Computed values

* trigonal Bi1 Br1 Sn1 (space group P3m1): DFT (LDA) (remark: without LO-TO splitting) top optical phonon 138 cm⁻¹
* cubic Li3 Pb1 (space group Fm-3m): MACE-MPA-0 (machine-learned potential) (remark: without LO-TO splitting) top optical phonon 304 cm⁻¹
* Cu3NbS4 (space group P-43m), on the lattice of Cu3VS4: DFT (PBEsol) (remark: without LO-TO splitting) top optical phonon 436 cm⁻¹ [lab value: unstrained Cu3NbS4 (P-43m): highest zone-centre phonon 440 cm⁻¹ (infrared reflectivity)]
* tetragonal Co1 Fe1 Hf1 Ni1 (space group P4mm): MACE-MPA-0 (machine-learned potential) (remark: without LO-TO splitting) top optical phonon 205 cm⁻¹
* orthorhombic Ga2 Ge1 Mg1 N4 (space group Pmm2), under biaxial strain of +1% in the (001) plane: DFT (PBEsol) (remark: without LO-TO splitting) top optical phonon 749 cm⁻¹
* TaSi (space group Cmmm): DFT (PBEsol) (remark: without LO-TO splitting) top optical phonon 397 cm⁻¹
* rhombohedral Al1 Cu1 F4 (space group R-3m): SevenNet-0 (machine-learned potential) (remark: without LO-TO splitting) top optical phonon 638 cm⁻¹
* cubic Fe1 Mn2 Sb1 (space group F-43m): DFT (LDA) (remark: without LO-TO splitting) top optical phonon 257 cm⁻¹
* orthorhombic Na2 Te3 (space group Cmce): DFT (PBEsol) (remark: without LO-TO splitting) top optical phonon 157 cm⁻¹
* Al2AsSb (space group P3m1): DFT (PBEsol) (remark: without LO-TO splitting) top optical phonon 354 cm⁻¹
* tetragonal Fe6 Ge1 Pt1 (space group P4/mmm): SevenNet-l3i5 (machine-learned potential) (remark: doubtful: it relaxed to a cell whose proportions differ from the given one's by over 8%; without LO-TO splitting) top optical phonon 229 cm⁻¹
* monoclinic ordered Ba0.5Ca0.5Mg2Sb2 (space group P2/m): PET-OMat-S (machine-learned potential) (remark: without LO-TO splitting) top optical phonon 256 cm⁻¹
* L12 ScGa3 (space group Pm-3m): MACE-MPA-0 (machine-learned potential) (remark: without LO-TO splitting) top optical phonon 240 cm⁻¹
* CdHgSe2 (space group P-4m2): DFT (r2SCAN) (remark: without LO-TO splitting) top optical phonon 178 cm⁻¹
* tetragonal ordered AlP0.25Sb0.75 (space group P-4m2), sheared by +1.5% between the [001] and [110] axes: DFT (PBEsol) (remark: without LO-TO splitting) top optical phonon 376 cm⁻¹
* trigonal ordered Cd0.5Zn0.5Se (space group P3m1): PET-MAD-S 1.6 (machine-learned potential) (remark: without LO-TO splitting) top optical phonon 208 cm⁻¹
* TiTa (space group Cmmm), -2.4% uniaxial strain along [100]: CHGNet 0.3.0 (machine-learned potential) (remark: without LO-TO splitting) top optical phonon 147 cm⁻¹
* cubic Al1 Bi3 N4 (space group P-43m): DFT (PBE) (remark: without LO-TO splitting) top optical phonon 530 cm⁻¹
* wurtzite aluminium nitride: AM05 (remark: without LO-TO splitting) top optical phonon 718 cm⁻¹ [lab value: AlN (F-43m): highest zone-centre phonon 646 cm⁻¹ (film, infrared spectroscopic ellipsometry)]
* BaGeO3 (space group R32): DFT (PBE) (remark: without LO-TO splitting) top optical phonon 734 cm⁻¹
* cubic zinc telluride (space group F-43m): DFT (PBEsol) (remark: without LO-TO splitting) top optical phonon 186 cm⁻¹ [lab value: highest zone-centre phonon 177 cm⁻¹ (zinc blende, single crystal, 300 K, off-resonance Raman)]
* hexagonal Ba3 P1 (space group P63/mcm), under 6 GPa: DFT (r2SCAN) (remark: without LO-TO splitting) top optical phonon 280 cm⁻¹
* tetragonal Hf1 Nb1 O6 Pb2 (space group I4mm): MACE-MPA-0 (machine-learned potential) (remark: without LO-TO splitting) top optical phonon 694 cm⁻¹
* rhombohedral Sb2 Se2 Te1 (space group R-3m), under biaxial strain of +2% in the (0001) plane: r²SCAN+rVV10 (remark: without LO-TO splitting) top optical phonon 186 cm⁻¹
* trigonal Al1 As1 Ga2 Li2 (space group P3m1): PET-OMAD-S (machine-learned potential) (remark: without LO-TO splitting) top optical phonon 342 cm⁻¹
* orthorhombic As2 Ta1 W1 (space group Pmm2): DFT (r2SCAN) (remark: without LO-TO splitting) top optical phonon 273 cm⁻¹
* trigonal Al1 Ga1 N3 Y1 (space group P3m1): PET-OMat-S (machine-learned potential) (remark: without LO-TO splitting) top optical phonon 742 cm⁻¹
* rhombohedral Cd2 I1 Sb1 (space group R-3m): MACE-MPA-0 (machine-learned potential) (remark: without LO-TO splitting) top optical phonon 94 cm⁻¹
* cubic Pd3 Ta1 (space group Pm-3m), cell parameters taken from TaRh3: DFT (r2SCAN) (remark: without LO-TO splitting) top optical phonon 232 cm⁻¹
* rhombohedral B2 N1 P1 (space group R3m): DFT (PBEsol) (remark: without LO-TO splitting) top optical phonon 985 cm⁻¹
* trigonal ordered In0.75Ga0.25Se (space group P3m1): DFT (LDA) (remark: without LO-TO splitting) top optical phonon 266 cm⁻¹
* cubic osmium monosilicide (space group Pm-3m), sheared by +4.5% between the [110] and [001] axes: MACE-MPA-0 (machine-learned potential) (remark: without LO-TO splitting) top optical phonon 253 cm⁻¹